AlAs (P4_2/mnm) by DFT (PBEsol) (remark: without LO-TO splitting) → highest Γ-point phonon frequency 373 cm⁻¹ [experiment: AlAs (zinc blende, F-43m): highest zone-centre phonon = 363 cm⁻¹ (Raman)]
CaZnGa (P63/mmc), at 0.5 GPa by hybrid DFT (HSE06) → D(E) averaged from about 0.2 eV below to about 0.2 eV above EF 0.376 states/eV per atom
K3LuBrCl5 (P1), keeping the Rb3LuBrCl5 lattice by DFT (r2SCAN) → lowest optical phonon frequency at Γ (imaginary shown as negative) 41.63 cm⁻¹, relative permittivity εr (electronic contribution, averaged over directions) 2.338, n∞ (orientational average) 1.529
LaThSe4Cl4 (C2) by rev-vdW-DF2 → D(E) averaged from about 0.4 eV below to about 0.4 eV above EF 0.132 states/eV per atom
Pt3Ni2Cu (P4/mmm) by DFT (r2SCAN) → net spin moment 0.48 μB/atom
Hf2SnS4Se2 (Cm) by rVV10 → K0 35 GPa
AgSc2AsSe2 (I-4m2), keeping the AgGa2AsSe2 lattice by DFT (PBEsol) → lowest optical phonon frequency at Γ (imaginary shown as negative) -49.42 cm⁻¹
CsMg4P2As (P4/mmm) by DFT (r2SCAN) → electron effective mass 0.36 m0